Ir-Pt-Rh compound IrPt3Rh4 (space group R-3m), P = 4.5 GPa
functional: GGA-PBEsol
calculated band gap: 0.0 eV

NiAgO2 (nickel silver oxide) (space group P2/m)
functional: HSE
remark: doubtful
calculated band gap: 1.1 eV

Mg2Hg2Se3Te (space group R3m)
functional: HSE
calculated band gap: 0.8 eV

β-InSe (space group P63/mmc), -0.5% uniaxial strain along [11-20]
functional: DFT-LDA
calculated band gap: 0.2 eV
experimental value: unstrained InSe (P63/mmc): band gap = 1.34 eV (single crystal, 17 K, optical absorption edge)

Ti2FeIr2NiAl2 (space group P-4m2)
functional: HSEsol
calculated band gap: 0.0 eV

W2Nb2Te5Se3 (space group Pm)
functional: HSE
calculated band gap: 0.0 eV

Mo-Ru-Co compound MoRu4Co (space group R3), (0001)-plane biaxial strain: -0.8%
functional: HSE
calculated band gap: 0.0 eV

TiSi2C3 (space group I-4m2), +0.75% strain applied along the [001] axis
functional: MVS
calculated band gap: 1.2 eV

GeSi3 (space group I-42d), +1.5% uniaxial strain along [100]
functional: LMBJ
calculated band gap: 1.1 eV

monoclinic HfO2
functional: PBE0
calculated band gap: 6.4 eV
experimental value: band gap = 5.8 eV (monoclinic)

Ti3S4Se2 (space group P3m1)
functional: rSCAN
calculated band gap: 0.0 eV

NiRhF6 (nickel rhodium fluoride) (space group R-3), cell parameters taken from ZnRhF6
functional: HSE
calculated band gap: 2.2 eV